DFT (r2SCAN) predicts that Cu12VAs3S16 in R3c has a volume per atom of 18.1 Å^3/atom.

RPBE gives a (001)-oriented Ti3Co2Ga3 surface in No. 115 (slab: large) an Ead of C using RPBE of 1.08 eV, an Ead of O using RPBE of -1.53 eV and a difference in energy of adsorption (C minus O) at the GGA-RPBE level of 2.612 eV.

DFT (r2SCAN) gives Ba3Au3Zn in No. 44 a volume per atom of 31.7 Å^3/atom.

DFT (r2SCAN) gives a (110)-oriented Hf3Zn4Ga4 surface in No. 71 a γ_surf of 1.30 J/m^2.

hybrid DFT (HSE06) predicts that GdGaF6 in No. 148 has a calculated minimum direct band gap of 9.10 eV and a calculated Eg^SOC of 8.68 eV.

r2SCANh gives Lu6In5GaO18 in No. 8 a volume per atom of 13.2 Å^3/atom.

DFT (r2SCAN) predicts that Y3Au2Ga3 in Cmcm has an E_f of -0.86 eV/atom.

rev-vdW-DF2 gives 2H-niobium diselenide a density of 6.28 g cm⁻³, an energy relative to competing phases of 10 meV atom⁻¹ and a DOS at the Fermi level of 1.02 per eV per atom. Experiment gives it a density of 6.3 g/cm³ (2H).

r2SCAN+D4 predicts that CdC4N2H14Br4 in P21/c has a density of 2.91 g cm⁻³ and an energy relative to competing phases of 47 meV atom⁻¹.

DFT (PBEsol) predicts that Ba3Ti2O6 in No. 139 has a magnetization M of 0.00 Bohr magnetons per atom.

DFT (r2SCAN) predicts that VFe in Pm-3m (no spin) has a volume per atom of 11.5 Å^3/atom. Measurements on VFe (Pm-3m) find a volume of 12.32 Å³/atom (diffraction).

r2SCAN+U+rVV10 gives RbKMnCl4 in No. 11 a volume per atom of 30.0 Å^3/atom.

DD-r2SCANH gives Dy3TaO7 in C2221 (remark: 4f levels left out) a calculated band gap Eg of 6.07 eV.

DFT (r2SCAN) gives Ba2Cu2Cd2S5 in C2/m a magnetization M of 0.00 Bohr magnetons per atom.

HSEsol predicts that La11Au12GaBi16 in No. 3 has a magnetization M of 0.00 Bohr magnetons per atom.

r2SCAN+rVV10 gives K3BP2 in No. 15 a density of 1.86 g cm⁻³, an energy relative to competing phases of -90 meV atom⁻¹ and an atomisation energy per atom of 3.24 eV/atom. As measured, K3BP2 (monoclinic) has a density of 1.802 g/cm³ (single crystal, X-ray density).